DFT results

ordered KLiSe$_{0.5}$Te$_{0.5}$ (P4mm, #99); mBJ; calculated E$_{g}$: 4.00 eV
AsSeCl (P6$_{3}$mc, #186); LC-ωPBE; calculated E$_{g}$: 5.64 eV
ZnCN2 (R-3m), -2.4% biaxial strain in the (11-20) plane, other dimensions held; PBEsol+U; calculated E$_{g}$: 2.25 eV; vs experimental value: unstrained ZnCN2 (I-42d): band gap 4.32 eV (indirect gap)
ordered HgS$_{0.4}$Se$_{0.2}$Te$_{0.4}$ (R3m, #160); r2SCAN+D3(BJ)-ATM; calculated E$_{g}$: 0.00 eV